DFT results

Q: What does r2SCAN give for Mg₂Ag₃Zn₄ (space group No. 12)?
A: The volume-normalized absorption cross section of a small nanosphere in water (400–700 nm) is 11 μm²/μm³ and the volume-normalized absorption cross section of a small nanosphere in water (700–1350 nm) is 2.5 μm²/μm³.

Q: What does r2SCAN+rVV10 give for YAlSe3 (space group Ama2)?
A: The zz component of the Y electric-field-gradient tensor in its principal axis system is 2.38 ×10²¹ V/m², the η_Q(Y) is 0.71, the zz component of the Al electric-field-gradient tensor in its principal axis system is 1.28 ×10²¹ V/m², the η_Q(Al) is 0.57, the Al quadrupolar coupling magnitude is 4.54 MHz and the highest ν_NQR(Al) is 1.29 MHz.

Q: What does r2SCAN give for Rb₂IrNb₃O₁₂ (space group No. 166)?
A: The magnetic moment per atom is 0.1 μ_B/atom.

Q: What does r2SCAN give for BaMg₂Pd₂Ga₂ (space group No. 166)?
A: The volume-normalized absorption cross section of a small nanosphere in water (400–700 nm) is 33 μm²/μm³ and the volume-normalized absorption cross section of a small nanosphere in water (700–1350 nm) is 5.3 μm²/μm³.

Task: estimate the r2SCAN+U+rVV10 result for Tl₂WCl₆ (space group No. 139).
Answer: zz component of the Tl electric-field-gradient tensor in its principal axis system 3.13 ×10²¹ V/m², η_Q(Tl) 0.01, zz component of the W electric-field-gradient tensor in its principal axis system -25.9 ×10²¹ V/m² and η_Q(W) 0.00

Q: What does r2SCAN give for HfNbNiSi2 (space group C2/m)?
A: The cell volume per atom is 15 Å3/atom.

Task: estimate the r2SCAN+rVV10 result for Ca₄BiI₅ (space group No. 12).
Answer: mean Bader charge on calcium atoms 1.48 e, mean Bader charge on bismuth atoms -1.93 e and mean Bader charge on iodine atoms -0.80 e

Q: What does r2SCAN+U give for CrNbO4 (space group Pbcn)?
A: The B_0 is 242 GPa.
Measurements on CrNbO4 (alloy, P42/mnm) find a bulk modulus of 180 GPa.